MoSTe (R3m), sheet, 1 layer | PBE+D3(BJ) | cleavage energy 0.7 J/m2
ordered In0.5Ga0.5AlO3 (R3), point defect Pb_In, on 1 of 4 sublattice sites | PBE | net spin moment of the cell 0.926 μB | largest spin moment on one atom 0.228 μB
eta2-AlCu (C2/m), neutral Al-on-Cu antisite (site 1 of 3), 30-atom cell | PBEsol | density of states within about 0.4 eV of the Fermi level 0.230 states/eV per atom
intermetallic MnFe3Pt2Ni2 (Pmmm) | PBEsol | lattice constant a 3.558 Å | lattice constant b 3.715 Å | lattice constant c 7.482 Å
Al6Ni2Rh2PtIr (I4mm) | PBE | energy of mixing from IrRhNiAl3 and PtRhNiAl3 in the P4mm structure 4.738 meV/atom
BiSbTe3 (R3m), point defect V_Te^{×} (next to 3 Sb), 35-atom supercell, referenced to the pure elements | r²SCAN+D4 (remark: doubtful: it includes the strain energy of another functional's geometry) | formation energy 1.5 eV
intermetallic Ru2Fe2PdNi3 (P4mm), point defect Ag_Ni (site 2 of 3), with 16.7% silver | PBE | lattice constant a 2.608 Å | lattice constant c 15.21 Å | mean distance from the doped site to its 12 nearest neighbours 2.686 Å | change in volume per atom 3.312 %
ordered Sc0.5In0.5N (P3m1), point defect O_N (next to 3 In and 1 Sc), on 1 of 18 sublattice sites | r2SCAN | lattice constant a 3.554 Å | lattice constant c 5.497 Å | mean distance from the doped site to its 4 nearest neighbours 2.193 Å | change in volume per atom 0.674 %
NbBSi2(11-20) (R3m), t_film = 6.2 Å | PBEsol | mean distance to the nearest neighbour 2.111 Å | distance between the film's outermost nuclei 5.366 Å | shortest distance between two atoms 1.972 Å
gamma titanium aluminide(110), t_film = 5.9 Å | PBEsol | surface energy 1.9 J/m2
rock-salt MnO (Fm-3m), (001) surface, 4.3 Å film | PET-OMat-S (machine-learned potential) (remark: not the ground state) | surface energy 0.5 J/m2
ordered GaP0.4As0.4Sb0.2 (I-4m2) | PBEsol | transverse speed of sound in a polycrystal 2.937 km/s | elastic Debye temperature 342.9 K
rocksalt lead selenide (Fm-3m) | HSE06@PBE | calculated smallest direct gap 0.757 eV [expt.: smallest direct gap 0.29 eV (rocksalt, 300 K)]
CoAl (R-3m), (10-10) surface, 3.9 Å film | PBE | density of states within about 0.2 eV of the Fermi level 1.028 states/eV per atom | spin polarisation near the Fermi level -48.02 % | largest spin moment on one atom 1.385 μB
TeSe(110) (P4/mmm), t_film = 14.3 Å | PW91 (remark: doubtful) | density of states within about 0.2 eV of the Fermi level 0.670 states/eV per atom
titanium aluminum silicide Ti2Al3Si (Pm) | PBEsol | density 3.725 g/cm³ | mean distance to the nearest neighbour 2.668 Å | mean distance from Si to its 8 nearest neighbours 2.728 Å | mean distance from Al to its 8 nearest neighbours 2.721 Å
ordered In0.5Al0.5P0.5As0.5 (P3m1), point defect S_P, on 1 of 9 sublattice sites | SevenNet-0 (machine-learned potential) | substitution energy -0.4 eV
intermetallic Re3Co(10-10) (P63/mmc), t_film = 4.6 Å | r²SCAN+rVV10 | work function 4.8 eV
titanium niobium nitride Ti2NbN3 (I4/mmm), point defect V_N^{×} (next to 4 Nb and 2 Ti), 30 atoms per supercell | PBEsol | density of states within about 0.4 eV of the Fermi level 0.435 states/eV per atom
ordered Sn0.125Si0.875 (R3m), point defect H_i^{×}, 32 atoms per supercell | PBEsol | largest shift of a host atom 0.350 Å
potassium bismuth oxide K3BiO3 (P213) | PBE+D3(BJ) | calculated widest gap near the Fermi level 3.348 eV | calculated gap between filled and empty levels 3.348 eV
ordered In0.6Ga0.2Al0.2P0.8As0.2 (Cm) | PBEsol | electron effective mass 0.07 m_e
alpha-thorium disilicide(110), t_film = 7.2 Å | LDA | density of states within about 0.2 eV of the Fermi level 0.534 states/eV per atom
PbSnSi2Ge4 (I-4) | r2SCAN | volume 25 Å³/atom
rutile germania(100), t_film = 4.5 Å | SevenNet-l3i5 (machine-learned potential) | surface energy 0.7 J/m2
V3HfSi4Ge4 (C222) | PBE | density of states within about 0.4 eV of the Fermi level 0.474 states/eV per atom
ordered Cs0.5K0.5Cl (P4/mmm) | HSE06 (remark: doubtful: it includes the strain energy of another functional's geometry) | energy of mixing from KCl and CsCl in the Fm-3m structure 40.69 meV/atom
beta-CuPd(110), t_film = 14.7 Å | PBE | calculated band gap 0.0 eV [expt.: bulk CuPd (Pm-3m): band gap 0 eV (metallic, no gap)]
Cd3SSeTe (Imm2) | PET-OMAD-S (machine-learned potential) | volume 29 Å³/atom
intermetallic W2Cr5 (C2/m) | r2SCAN | density of states within about 0.2 eV of the Fermi level 0.618 states/eV per atom
ZrHfCN (R3m) | revPBE | density of states within about 0.4 eV of the Fermi level 0.240 states/eV per atom
MgO (magnesium oxide) (Fm-3m), (110) surface plane, t_film = 13.4 Å | revPBE (remark: doubtful: it includes the strain energy of another functional's geometry) | surface energy 2.0 J/m2 [expt.: MgO (Fm-3m): mean surface energy 1 J/m² (298 K)]